First-principles data

Formula  Space group  System  Method  Remark  Result  experiment
GaSe  P-6m2  sheet, 4 layers  HSE06@PBE  -  theoretical direct band gap 1.820 eV  bulk GaSe (ε, P-6m2): smallest direct gap = 2.03 eV (single crystal, 300 K, from excitonic lineshape fit to absorption edge, E perpendicular to c, optical absorption)
cubic ITl  -  (110) surface, 8.9 Å thick  r²SCAN  -  mean NN distance 3.600 Å; film thickness measured between the outermost atomic centers 5.942 Å; shortest nearest-neighbor distance 3.548 Å  -
MgZnO2  R-3m  (10-10) surface, 4.4 Å film  PBE+D3  -  electron affinity χ 3.27 eV  -
trigonal Ge5Si7  #156  substitutional phosphorus impurity at the silicon site (site 4 of 7), substituted fraction x = 1/21  GGA-PBE  -  a-axis lattice constant 3.956 Å; unit-cell parameter c 19.24 Å; average distance from the dopant site to its 4 nearest neighbors 2.405 Å; volumetric strain based on volume per atom -0.386 %  -
tetragonal Pb3STe2  #139  -  GGA-PBE  doubtful: the gap is so narrow that the bands may be inverted  electron effective mass 0.15 m₀  -
rhombohedral C6SrTa3  #160  -  GGA-PBE  -  DOS within ~0.4 eV of E_F 0.346 states/eV per atom  -
monoclinic MoS4Se4W3  #6  substitutional chlorine impurity at the sulfur site (site 1 of 4), substituted fraction x = 1/8  rev-vdW-DF2  -  theoretical largest gap near E_F 0.709 eV; theoretical gap between the highest occupied and lowest unoccupied levels 0.000 eV  -
MgCd2Zn3O6  C222  neutral Cd-on-Zn antisite (site 2 of 2), 24-atom cell  GGA-PBE  -  average outward movement of the atoms coordinating the defect site 0.170 Å; maximum host-atom displacement Δr_max 0.185 Å  -
CsCl-type MgSc  -  (110) surface, 7.6 Å thick  GGA-PBEsol  -  γ_surf 1.18 J/m^2  -
cubic Be4S3Se  #215  -  GGA-PBE  -  density 2.874 g/cm³; mean NN distance 2.139 Å; a-axis lattice constant 4.960 Å; mean nearest-neighbour (NN) distance of selenium for a coordination number of 4 2.206 Å; mean nearest-neighbour (NN) distance of sulfur for a coordination number of 4 2.129 Å  -
TiBr4  C2/c  S substituting for Br (1-fold site), 6.25% S  PBE+D3(BJ)  -  a-axis lattice constant 11.96 Å; unit-cell edge length b 7.608 Å; unit-cell parameter c 6.316 Å; mean shortest interatomic distance from the doping site 2.193 Å; volumetric strain based on volume per atom -1.220 %  -
SnGeSb4Te5S3  Cm  -  rev-vdW-DF2  -  enthalpy of mixing ΔH_mix from the Cm end members SnGeSb4Te8 and SnGeSb4S8 20.15 meV/atom  -
PbCdSeTe  R3m  neutral Te vacancy, 28-atom cell, from the pure elements  PET-OMat-S (machine-learned potential)  -  ΔE_f 1.31 eV  -
rhombohedral B2BaO7Sc2  #155  -  optB88-vdW  -  mean atomic volume 17.9 Å^3/atom  -
YTi2Ga4  I4/mmm  neutral H interstitial, 28-atom cell  LDA  -  DOS within ~0.4 eV of E_F 0.709 states/eV per atom  -
BaSi2  P6/mmm  (11-20) surface, 6.2 Å film  PW91  -  DOS within ~0.2 eV of E_F 0.450 states/eV per atom  -
tetragonal Co5Fe3Pt2  #123  -  MACE-MPA-0 (machine-learned potential)  -  bulk modulus B 203 GPa  -
beta-Ge3N4  #176  (0001) surface, 7.7 Å thick  LDA  -  ionization energy 6.07 eV  -
LaSi2  Fddd  -  GGA-PBEsol  -  theoretical VBM–CBM gap 0.00 eV  LaSi2 (I41/amd): band gap = 0 eV (a metal, no gap)
tetragonal GaN2Sc  #123  -  PET-OMAD-S (machine-learned potential)  -  enthalpy of mixing ΔH_mix from the Fm-3m end members ScN and GaN 88.25 meV/atom  -
orthorhombic Cd2S3SeZn2  #42  -  Stillinger-Weber (force field)  -  Hill shear modulus 35.25 GPa; VRH Young's modulus 90.38 GPa; highest zone-center phonon frequency of the computed cell 436.3 cm⁻¹; enthalpy of mixing ΔH_mix from the P-4m2 end members CdZnS2 and CdZnSe2 6.557 meV/atom; Poisson's ratio (Voigt–Reuss–Hill average) 0.282; speed of sound (longitudinal, polycrystalline) 4.922 km/s  -
β-O7Si2Y2  -  (110) surface, 16.3 Å thick  GGA-PBE  -  electron affinity χ 2.07 eV  -
diamond-cubic Ge  -  -  PW91  doubtful  Hill shear modulus 41.32 GPa; VRH Young's modulus 101.1 GPa; single-crystal elastic constant C11 101.7 GPa; single-crystal elastic constant C12 40.43 GPa; single-crystal elastic constant C44 50.49 GPa; Poisson's ratio (Voigt–Reuss–Hill average) 0.223  shear modulus = 54.5 GPa (isotropic aggregate from single-crystal elastic data), Young's modulus = 133 GPa (polycrystal, 298 K), C11 = 129.2 GPa (single crystal, 273 K, high purity), C12 = 47.9 GPa (diamond, single crystal), C44 = 68.3 GPa (diamond, 298 K, ultrasound), Poisson's ratio = 0.27 (298 K)
InAlN2  R-3m  (11-20) surface, 6.2 Å film  HSEsol  -  electron affinity χ 4.66 eV  -